Q: What does rev-vdW-DF2 give for TiS2 [R-3m, no. 166]?
A: The average volume per atom is 20.5 A^3/atom.
Experimentally, TiS2 (C2/m) has a volume of 39.12 Å³/atom (diffraction).

Task: estimate the r2SCAN+D3(BJ) result for ordered Hf0.8Zr0.2S2 [C2/m, no. 12] (+3% [010]/[001] shear strain) (remark: doubtful).
Answer: CBM effective mass 0.60 m0

Task: estimate the r2SCAN result for V3MoN2 [P3m1].
Answer: elastic stiffness c33 424.1 GPa, elastic stiffness c44 97.93 GPa, Hill-averaged Poisson ratio 0.301, polycrystalline longitudinal elastic wave velocity vl 7.739 km s⁻¹, transverse elastic wave velocity in the polycrystal 4.130 km s⁻¹ and θD from the mean sound velocity 619.2 K

Task: estimate the rVV10 result for C4H8N2S2 [C2/c, no. 15] (at 4 GPa).
Answer: average volume per atom 8.1 A^3/atom
Experiment gives C4H8N2S2 (C2/c) at ambient pressure a volume of 9.57 Å³/atom (273 K, diffraction).

Q: What does r2SCAN give for Cr3B4 [Immm, no. 71] (at 12 GPa)?
A: The average volume per atom is 7.6 A^3/atom.
As measured, Cr3B4 (Immm) at ambient pressure has a volume of 8.20 Å³/atom (diffraction).

Q: What does PET-MAD-S 1.6 (machine-learned potential) give for Pb2CdS2Se [C2/m, no. 12]?
A: The average volume per atom is 25.5 A^3/atom.

Task: estimate the PET-OMAD-S (machine-learned potential) result for Sb3GaS4Te2 [Cm, no. 8].
Answer: formation energy -0.12 eV/atom

Task: estimate the PBEsol result for BaNiSe2O8 [R-3].
Answer: energy at which optical absorption first reaches 10 per micrometre 3.147 eV, reflectance at 589 nm 13.92 %, index of refraction at 589 nm 2.190, imaginary part of the refractive index at 589 nm 0.014, index of refraction at 193 nm 2.136 and imaginary part of the refractive index at 193 nm 0.799

Task: estimate the r2SCAN result for Y2NOCl [P3m1].
Answer: CBM effective mass 0.55 m0

Q: What does vdW-DF give for VSn2PtS8 [P-3m1] (no spin) (remark: doubtful: it includes the strain energy of another functional's geometry)?
A: The total energy referenced to the ferromagnetically initialised calculation is 254.1 meV per V atom.

Q: What does PBEsol give for WTeO6 [R-3, no. 148]?
A: The energy at which optical absorption first reaches 10 per micrometre is 2.613 eV, the reflectance at 589 nm is 24.23 %, the index of refraction at 589 nm is 2.939, the imaginary part of the refractive index at 589 nm is 0.002, the index of refraction at 193 nm is 1.139 and the imaginary part of the refractive index at 193 nm is 0.937.

Task: estimate the HSE06+D3 result for N [Immm, no. 71] (at 3 GPa).
Answer: cell length a 3.305 Å, lattice constant b 4.295 Å, density 1.483 g/cm³, mean nearest-neighbour distance 1.101 Å, minimum first-shell coordination distance d_min of N 1.101 Å and longest N bond length in the first coordination shell 1.101 Å
As measured, N2 (α, cubic, Pa-3) at ambient pressure has a density of 1.02 g/cm³ (X-ray).